We ran LDA on WNi$_{2}$Ga (P4/mmm) and found that its volume per atom is 12.0 A^3/atom.
We ran r2SCAN on NaSbO$_{3}$ (Cmcm) and found that its volume per atom is 11.4 A^3/atom. When NaSbO3 (R-3) is measured, the volume is 12.92 Å³/atom (diffraction).
When epsilon-FeSi (P2$_{1}$3) (+1.5% [110] uniaxial strain) is calculated with HSE06, the volume per atom is 10.6 A^3/atom.
We ran r2SCAN on NaAuSe (Cmme) and found that its volume per atom is 26.4 A^3/atom.
We ran PET-MAD-S 1.6 (machine-learned potential) on matlockite-type BaFCl and found that its volume per atom is 23.5 A^3/atom. Experiment gives BaFCl (P4/nmm) a volume of 23.25 Å³/atom (diffraction).
We ran CHGNet 0.3.0 (machine-learned potential) on Pt$_{3}$AuSn$_{8}$ (R$\bar{3}$) and found that its volume per atom is 24.0 A^3/atom.
When BeCd$_{4}$Se$_{3}$Te$_{2}$ (Imm2) is calculated with PBEsol, the volume per atom is 28.0 A^3/atom.
When Sb4Te3 (R-3m) (-4.5% uniaxial strain along [11-20]) is calculated with N12, the volume per atom is 31.4 A^3/atom.